Benchmark for ZnC4O4·2H2O (C2/c)

Volume. Calculations give 9.73 Å³/atom with r²SCAN+rVV10 and 10.13 Å³/atom with DFT-r2SCAN. In the lab it is 10.27 Å³/atom (295 K, diffraction).